Computed values

We ran CHGNet 0.3.0 (machine-learned potential) on WP2 (tungsten diphosphide) (Cmc2_1) (+1% biaxial strain in the (100) plane) and found that its average volume per atom is 15.1 Å^3/atom. In experiments on unstrained WP2 (Cmc21), the volume is 14.64 Å³/atom (diffraction).

When hexagonal WC (P-6m2) is calculated with PBEsol, the total density of states (TDOS) at EF is 0.147 states/eV per atom.

We ran PBE+D3(BJ) on ordered AlSe0.5S0.5 (R3m) and found that its conduction-band effective mass is 0.47 m0.

When CaCuOSe (Cmcm) is calculated with PBEsol, the theoretical band-gap energy is 0.00 eV.

When Mo2MnSi (Fm-3m) is calculated with PBE (remark: not the ground state), the D(E) averaged from about 0.2 eV below to about 0.2 eV above EF is 1.025 states/eV per atom, the avg. Fermi velocity vF is 3.280 10⁵ m/s, the spin polarization near EF is 38.91 % and the maximum local spin moment is 1.855 μB.

When LiRhCuBi (F-43m) is calculated with PET-OMAD-S (machine-learned potential), the average volume per atom is 15.6 Å^3/atom.

When SnSi2 (P3m1) (-1.2% biaxial strain in the (0001) plane) is calculated with CHGNet 0.3.0 (machine-learned potential) (remark: doubtful: it relaxed to a cell whose proportions differ from the given one's by over 8%), the strain-induced change in total energy is 1.722 meV atom⁻¹ and the direction-averaged in-plane stress σip (positive for tension) is -0.835 GPa.

When LaYAl2O6 (P4/mmm) is calculated with PBE, the conduction-band effective mass is 0.53 m0.

We ran PBEsol on ZrSi2N4 (R3m) and found that its average volume per atom is 10.4 Å^3/atom.

When delta-tungsten mononitride (P-6m2) is calculated with LAK, the average volume per atom is 10.3 Å^3/atom. When it is measured, the volume is 10.23 Å³/atom (diffraction).

When lanthanum zirconium oxide pyrochlore is calculated with LDA, the conduction-band effective mass is 0.87 m0.

We ran GFN1-xTB (tight binding) on ordered AlP0.75As0.25 (P-4m2) (+1.5% biaxial strain in the (001) plane) and found that its strain-induced change in total energy is 2.811 meV atom⁻¹ and its direction-averaged in-plane stress σip (positive for tension) is 1.369 GPa.

We ran PET-OMAD-S (machine-learned potential) on AuAl (Pm-3m) and found that its relative energy E_rel (reference: P21/m structure) is 143.9 meV atom⁻¹.

We ran PBE on La2TiRuO6 (P4/mmm) and found that its D(E) averaged from about 0.2 eV below to about 0.2 eV above EF is 0.284 states/eV per atom.

When HfTa2NbN4 (Cmmm) (at 1.5 GPa) is calculated with PBE, the average volume per atom is 10.9 Å^3/atom.

We ran AM05+U on Ag3NbS4 (P-43m) (remark: without LO-TO splitting) and found that its top zone-centre optical mode is 392 cm-1.